Relaxed structures from a DFT study of Ba on In's site in InP (F-43m)

They can include metastable forms, forms that only their symmetry keeps from distorting, and reference structures, such as a clean host or a free molecule. Many lattices were held, and may come from another functional.

A supercell with the defect (1 Ba, 31 In and 32 P atoms, charge -1), relaxed in r2SCAN:
64
Lattice="0 11.8937 0 -11.8937 0 0 0 0 11.8937" pbc="T T T"
In -8.91 2.966 0.019
In -5.998 5.882 0.015
In -0.001 5.931 0.009
In -3.075 8.804 0.002
In -5.946 11.875 0.009
Ba -0.279 11.606 0.272
P -4.449 1.482 1.483
P -7.444 4.433 1.516
P -1.488 4.443 1.494
P -4.542 7.335 1.492
P -10.396 7.428 1.484
P -7.433 10.388 1.495
P -10.292 1.584 1.601
P -2 9.88 2.007
In -8.88 0.029 2.998
In -11.848 2.997 2.999
In -5.941 2.955 2.984
In -8.923 5.935 2.984
In -2.969 5.942 2.976
In -5.934 8.907 2.978
In -11.887 8.805 3.08
In -3.075 11.885 3.081
P -7.404 1.48 4.5
P -1.477 1.481 4.457
P -4.456 4.448 4.463
P -10.397 4.472 4.501
P -1.483 7.335 4.547
P -7.43 7.42 4.464
P -10.396 10.401 4.457
P -4.542 10.392 4.549
In -2.976 2.955 5.948
In -8.922 8.9 5.949
In -2.969 8.906 5.94
In -8.919 2.957 5.953
In -5.946 5.93 5.955
In -0.006 5.881 6.002
In -5.997 11.869 6.001
In -0.001 11.875 5.953
P -10.404 1.473 7.439
P -4.496 1.481 7.408
P -7.433 4.443 7.44
P -10.396 7.381 7.411
P -4.456 7.421 7.437
P -1.488 10.388 7.44
P -1.508 4.435 7.45
P -7.444 10.369 7.451
In -2.995 0.03 8.882
In -5.946 2.957 8.926
In -0.011 2.968 8.915
In -8.918 5.93 8.927
In -2.976 5.936 8.931
In -11.847 8.883 8.886
In -5.94 8.901 8.93
In -8.909 11.865 8.918
P -1.602 1.592 10.291
P -10.289 10.279 10.296
P -7.431 1.473 10.411
P -10.404 4.445 10.411
P -4.497 4.475 10.403
P -7.404 7.383 10.403
P -1.477 7.429 10.404
P -4.448 10.402 10.403
In -2.995 3.001 11.853
In -8.879 8.884 11.855

A supercell with the defect (1 Ba, 107 In and 108 P atoms, charge -1), relaxed in r2SCAN:
216
Lattice="0 17.8406 0 -17.8406 0 0 0 0 17.8406" pbc="T T T"
In -14.806 3.035 0.036
In -8.924 2.97 0.004
In -0.004 5.932 0.004
In -5.989 5.983 0.008
In -14.871 8.917 0.004
In -8.923 8.918 0.004
In -2.977 8.917 0.003
In -11.858 11.851 0.008
In -0.003 11.902 0.003
In -3.038 14.802 0.035
In -8.923 14.864 0.003
In -11.909 17.837 0.004
In -5.939 17.838 0.003
P -10.413 1.483 1.49
P -4.455 1.486 1.492
P -1.492 4.448 1.492
P -13.317 4.524 1.498
P -7.441 4.46 1.494
P -16.357 7.428 1.49
P -10.391 7.45 1.503
P -4.466 7.435 1.494
P -13.381 10.4 1.494
P -7.454 10.387 1.502
P -1.489 10.407 1.489
P -4.527 13.313 1.498
P -16.355 13.385 1.492
P -10.406 13.375 1.494
P -13.393 16.348 1.492
P -7.434 16.351 1.49
P -16.129 1.712 1.72
P -1.71 16.13 1.71
In -14.806 0.028 3.042
In -17.812 3.034 3.042
In -11.894 2.975 2.982
In -5.947 2.966 2.972
In -14.865 5.947 2.982
In -8.922 5.943 2.984
In -2.972 5.94 2.972
In -11.898 8.919 2.984
In -5.95 8.916 2.983
In -0.003 8.917 2.977
In -14.875 11.894 2.972
In -8.925 11.891 2.983
In -2.982 11.887 2.982
In -0.036 14.802 3.038
In -11.901 14.868 2.972
In -5.953 14.859 2.982
In -8.923 17.837 2.977
In -3.038 17.805 3.038
P -13.318 1.492 4.53
P -7.441 1.488 4.466
P -1.492 1.486 4.455
P -16.349 4.523 4.53
P -10.407 4.463 4.469
P -4.463 4.456 4.463
P -13.378 7.434 4.469
P -7.436 7.43 4.468
P -1.494 7.435 4.466
P -16.353 10.399 4.466
P -10.411 10.405 4.468
P -4.469 10.4 4.469
P -1.498 13.314 4.527
P -13.384 13.378 4.463
P -7.44 13.372 4.469
P -16.355 16.349 4.455
P -10.406 16.347 4.466
P -4.527 16.343 4.527
In -2.972 2.966 5.947
In -5.949 5.942 5.948
In -2.983 8.915 5.95
In -11.899 11.892 5.948
In -14.875 14.869 5.947
In -8.925 14.857 5.95
In -0.003 17.838 5.939
In -5.988 0.002 5.988
In -14.865 2.975 5.955
In -8.922 2.977 5.95
In -11.895 5.946 5.953
In -0.009 5.983 5.989
In -14.864 8.918 5.95
In -8.924 8.917 5.951
In -17.839 11.853 5.988
In -5.952 11.889 5.952
In -2.982 14.859 5.954
In -11.858 17.832 5.989
P -16.357 1.483 7.435
P -4.466 1.488 7.441
P -13.378 4.463 7.441
P -7.436 4.462 7.436
P -1.494 4.46 7.441
P -10.408 7.432 7.439
P -4.468 7.43 7.436
P -13.379 10.404 7.436
P -7.438 10.402 7.438
P -16.353 13.375 7.441
P -10.411 13.373 7.436
P -4.469 13.372 7.44
P -13.381 16.347 7.441
P -1.489 16.351 7.434
P -10.392 1.496 7.456
P -16.345 7.449 7.456
P -1.503 10.387 7.454
P -7.454 16.338 7.454
In -11.898 2.977 8.926
In -5.95 2.977 8.922
In -0.004 2.97 8.924
In -14.864 5.943 8.926
In -8.924 5.945 8.924
In -2.984 5.943 8.922
In -11.896 8.917 8.924
In -5.951 8.917 8.923
In -0.004 8.918 8.923
In -14.864 11.89 8.922
In -8.924 11.889 8.923
In -2.984 11.891 8.925
In -11.898 14.857 8.922
In -5.95 14.857 8.925
In -0.003 14.864 8.923
In -14.871 17.837 8.924
In -8.923 17.837 8.923
In -2.977 17.837 8.923
P -13.382 1.488 10.406
P -7.456 1.496 10.392
P -1.49 1.483 10.413
P -16.353 4.459 10.406
P -10.411 4.462 10.411
P -4.469 4.463 10.407
P -13.379 7.43 10.411
P -7.439 7.432 10.408
P -1.503 7.45 10.391
P -16.345 10.385 10.392
P -10.408 10.402 10.408
P -4.468 10.404 10.411
P -13.378 13.371 10.407
P -7.436 13.373 10.411
P -1.494 13.375 10.406
P -10.391 16.338 10.391
P -4.466 16.347 10.406
P -16.358 16.351 10.413
In -11.857 0.002 11.857
In -14.876 2.965 11.902
In -8.926 2.977 11.898
In -2.982 2.975 11.894
In -11.899 5.942 11.899
In -5.953 5.946 11.895
In -17.839 5.984 11.857
In -14.864 8.914 11.898
In -8.924 8.917 11.896
In -2.984 8.919 11.898
In -11.895 11.888 11.895
In -5.949 11.892 11.899
In -0.009 11.851 11.858
In -14.865 14.859 11.894
In -8.922 14.857 11.898
In -2.972 14.868 11.901
In -5.99 17.832 11.858
In -0.004 17.837 11.909
P -4.53 1.491 13.318
P -1.498 4.524 13.317
P -16.349 13.311 13.318
P -13.317 16.343 13.317
P -16.356 1.485 13.393
P -10.406 1.488 13.382
P -13.385 4.456 13.385
P -7.441 4.463 13.378
P -16.353 7.434 13.382
P -10.411 7.43 13.379
P -4.469 7.434 13.378
P -13.378 10.4 13.378
P -7.436 10.404 13.379
P -1.494 10.4 13.381
P -10.407 13.371 13.378
P -4.463 13.378 13.384
P -7.441 16.347 13.381
P -1.492 16.348 13.393
In -3.042 0.028 14.806
In -0.037 3.035 14.806
In -17.813 14.799 14.807
In -14.806 17.804 14.806
In -11.902 2.965 14.876
In -5.955 2.975 14.865
In -14.876 5.939 14.876
In -8.926 5.943 14.864
In -2.982 5.946 14.865
In -11.898 8.914 14.864
In -5.95 8.918 14.864
In -0.004 8.917 14.871
In -14.865 11.886 14.865
In -8.923 11.89 14.864
In -2.972 11.894 14.875
In -11.894 14.859 14.865
In -5.947 14.868 14.875
In -8.924 17.837 14.871
P -1.72 1.711 16.129
P -16.129 16.121 16.129
P -4.53 4.523 16.349
P -7.456 7.449 16.344
P -10.392 10.385 16.344
P -13.318 13.311 16.349
P -13.393 1.485 16.356
P -7.435 1.483 16.357
P -16.356 4.448 16.356
P -10.406 4.459 16.353
P -13.382 7.434 16.353
P -1.49 7.427 16.357
P -16.357 10.406 16.357
P -4.466 10.399 16.353
P -7.442 13.375 16.353
P -1.492 13.385 16.355
P -4.455 16.349 16.355
P -10.413 16.351 16.357
Ba -17.836 0.006 17.836
In -3.042 3.034 17.813
In -11.857 5.984 17.838
In -5.988 11.853 17.838
In -14.807 14.799 17.812

A supercell with the defect (1 Ba, 31 In and 32 P atoms, charge -1), relaxed in HSE06 with r2SCAN's correction to the forces for the k-mesh:
64
Lattice="0 11.8446 0 -11.8446 0 0 0 0 11.8446" pbc="T T T"
In -8.842 3.003 0.04
In -5.933 5.914 0.012
In -0.015 5.906 0.015
In -3.017 8.83 0.042
In -5.94 11.83 0.015
P -4.452 1.468 1.494
P -1.496 4.423 1.495
P -7.373 4.472 1.506
P -10.377 7.393 1.496
P -4.485 7.36 1.502
P -7.422 10.349 1.496
P -10.157 1.688 1.712
P -1.67 10.177 1.669
In -8.849 0.008 3.028
In -5.932 2.948 2.975
In -11.837 2.996 3.028
In -8.897 5.911 2.975
In -2.973 5.909 2.973
In -0.042 8.83 3.016
In -5.936 8.871 2.974
In -3.017 11.804 3.016
P -7.377 1.482 4.488
P -1.496 1.468 4.452
P -4.452 4.432 4.453
P -10.363 4.467 4.489
P -7.414 7.392 4.453
P -1.502 7.36 4.484
P -4.485 10.343 4.485
P -10.377 10.35 4.452
In -8.896 2.947 5.937
In -2.974 2.948 5.933
In -5.936 5.909 5.936
In -0.012 5.914 5.931
In -8.897 8.87 5.934
In -2.973 8.871 5.935
In -5.933 11.833 5.931
In -0.015 11.83 5.939
P -10.373 1.471 7.418
P -4.49 1.482 7.376
P -7.415 4.43 7.415
P -1.505 4.473 7.372
P -10.363 7.355 7.377
P -4.452 7.393 7.413
P -7.373 10.34 7.373
P -1.495 10.349 7.421
In -3.029 0.008 8.846
In -0.038 3.004 8.84
In -11.836 8.816 8.849
In -8.841 11.807 8.842
In -5.936 2.948 8.897
In -8.896 5.908 8.897
In -2.975 5.912 8.898
In -5.932 8.871 8.897
P -1.716 1.694 10.15
P -10.153 10.13 10.154
P -7.418 1.472 10.374
P -10.373 4.426 10.374
P -4.491 4.469 10.363
P -7.377 7.356 10.363
P -1.496 7.394 10.378
P -4.452 10.351 10.376
Ba -11.828 0.02 11.82
In -3.03 2.997 11.836
In -8.849 8.816 11.838

A supercell with the defect (1 Ba, 31 In and 32 P atoms, charge -1), relaxed in PBEsol with r2SCAN's correction to the forces for the k-mesh:
64
Lattice="0 11.8636 0 -11.8636 0 0 0 0 11.8636" pbc="T T T"
In -8.902 2.961 0.004
In -5.993 5.873 0.006
Ba -0.407 11.462 0.401
P -10.325 1.539 1.513
P -4.421 1.515 1.452
P -7.439 4.426 1.5
P -1.472 4.462 1.471
P -4.528 7.336 1.461
P -10.35 7.443 1.454
P -7.401 10.392 1.472
P -2.169 9.698 2.168
In -2.949 5.963 2.949
In -8.855 0.069 2.953
In -11.795 3.008 2.953
In -5.914 2.972 2.963
In -8.894 5.948 2.963
In -5.902 8.913 2.951
In -3.066 0.036 3.065
In -11.83 8.802 3.063
P -1.454 1.514 4.421
P -4.431 4.469 4.431
P -7.396 7.432 4.432
P -10.349 10.411 4.421
P -7.38 1.502 4.469
P -10.363 4.483 4.471
P -1.46 7.336 4.527
P -4.529 10.402 4.528
In -11.856 0.008 5.918
In -8.888 2.975 5.922
In -2.962 2.972 5.915
In -5.923 5.941 5.923
In -8.893 8.902 5.915
In -2.95 8.913 5.9
In -0.004 5.873 5.991
In -5.992 11.859 5.992
P -10.368 1.495 7.403
P -4.471 1.502 7.379
P -1.499 4.427 7.438
P -7.403 4.46 7.404
P -10.362 7.393 7.381
P -4.431 7.433 7.395
P -7.439 10.365 7.439
P -1.471 10.391 7.4
In -2.953 0.069 8.852
In -5.922 2.975 8.889
In -0.002 2.962 8.901
In -8.888 5.941 8.889
In -2.963 5.949 8.893
In -11.795 8.911 8.855
In -5.914 8.902 8.892
In -8.903 11.861 8.904
P -1.514 1.541 10.321
P -1.454 7.443 10.35
P -10.324 10.35 10.325
P -4.421 10.412 10.348
P -7.404 1.496 10.369
P -10.368 4.46 10.369
P -4.472 4.485 10.363
P -7.38 7.394 10.362
In -2.953 3.009 11.793
In -3.065 8.801 11.829
In -8.855 8.91 11.796
In -5.919 0.007 11.856
In -11.856 5.945 11.856
